Formula & Symmetry & Case & Theory & Remark & Result & lab value \\
\hline
MgNa$_{2}$SbH & P4/mmm & - & r2SCAN meta-GGA & - & density 3.353 g/cm³; mean distance to the nearest neighbour 2.447 Å; lattice constant a 4.448 Å; lattice constant c 4.832 Å; mean distance from the Mg site to its 2 nearest neighbours 2.416 Å & - \\
SrO & P6$_{3}$/mmc & - & PET-OMAD-S (machine-learned potential) & - & volume 16.5 Å³ per atom & SrO (Fm-3m): volume = 14.99 Å³/atom (diffraction) \\
ZnNiFe$_{2}$C & P4/mmm & - & r2SCAN meta-GGA & - & density of states within about 0.4 eV of the Fermi level 0.617 states/eV per atom; spin polarisation near the Fermi level -42.04 %; highest zone-centre vibration of the computed cell 721.4 cm⁻¹; largest spin moment on one atom 2.364 μB; energy of mixing from Fe3ZnC and Ni3ZnC in the Pm-3m structure -5.481 meV/atom & - \\
AgNa$_{2}$Br$_{3}$ & I4/mmm & - & r2SCAN meta-GGA & - & highest zone-centre vibration of the computed cell 165.3 cm⁻¹ & - \\
PF$_{3}$ & Ama2 & external pressure of 1.5 GPa & r2SCAN+D3(BJ)-ATM & - & volume 15.0 Å³ per atom & - \\
Cd$_{2}$MgSTe$_{2}$ & P3m1 & - & PBEsol+SOC & - & formation energy -0.63 eV per atom & - \\
Ti3Au & P4/mmm & +1% biaxial strain in the (001) plane & r2SCAN meta-GGA & - & strain normal to the (001) plane -1.591 % & - \\
InAuAgCa & F$\bar{4}$3m & - & HSE06 hybrid DFT & - & theoretical band gap 0.00 eV & - \\
Al3PAs2 & I-4m2 & at 1 GPa & DFT (PBEsol) & doubtful: two programs disagree under PBEsol & lattice thermal conductivity along the c axis at 300 K 37.42 W/(m K) & - \\
Ir$_{2}$SrO$_{6}$ & P$\bar{3}$1m & +5.4% [11$\bar{2}$0]/[1$\bar{1}$00] shear strain & DFT (PBEsol) & doubtful & magnetic moment 0.00 μB per atom & - \\
ZrYPSe & R3m & - & DFT-LDA & - & density of states within about 0.2 eV of the Fermi level 0.305 states/eV per atom; mean Fermi velocity 3.463 10⁵ m/s & - \\
NbWRu6Si4 & I4/mmm & +1% uniaxial strain along [001], other dimensions held & DFT (PBEsol) & - & mean distance to the nearest neighbour 2.529 Å; shortest distance from Nb to its first shell of neighbours 2.778 Å; longest distance from Nb to its first shell of neighbours 3.268 Å & - \\
Al$_{2}$GaInP$_{4}$ & R3m & - & optB86b-vdW & - & theoretical smallest direct gap 1.293 eV & - \\
Co$_{5}$V & Cmmm & - & DFT (PBEsol) & doubtful & formation energy -0.09 eV per atom & - \\
CdCa$_{2}$SO$_{6}$ & R$\bar{3}$ & - & DFT (PBEsol) & - & hole mass (harmonic mean over directions) 2.430 m_e; shear modulus (Hill average) 38.97 GPa; Young's modulus (Hill average) 107.0 GPa; Poisson's ratio (Hill average) 0.373; longitudinal speed of sound in a polycrystal 6.317 km/s & - \\
Ca2Ga2Al2Se3S5 & P1 & - & r2SCAN meta-GGA & - & density 3.309 g/cm³; mean distance to the nearest neighbour 2.367 Å; lattice constant a 6.930 Å; lattice constant b 6.932 Å; lattice constant c 7.623 Å; mean distance from S to its 2 nearest neighbours 2.288 Å & - \\